- rhombohedral Li6SbBi (space group R-3m, #166), biaxial ε_∥ = +0.5%, (0001) plane: PET-OMAD-S+D3(BJ) (machine-learned potential) cell volume per atom 16.4 Å³/atom
- Zn3P2 (space group Ia-3), at 20 GPa: DFT (PBEsol) cell volume per atom 15.1 Å³/atom [experimental value: Zn3P2 (P42/nmc) at ambient pressure: volume 18.59 Å³/atom (diffraction)]